Computed values

Task: estimate the r²SCAN result for the lead tin telluride Pb4SnTe5 [R-3m, rhombohedral].
Answer: volume per atom 34.4 A^3/atom

Task: estimate the RPBE result for hcp gadolinium(0001) surface (8.5 Å thick film).
Answer: work function 3.32 eV
As measured, the (0001) surface of Gd (P63/mmc) has a work function of 3.3 eV ((0001) face, 295 K, angle-resolved photoemission with synchrotron radiation).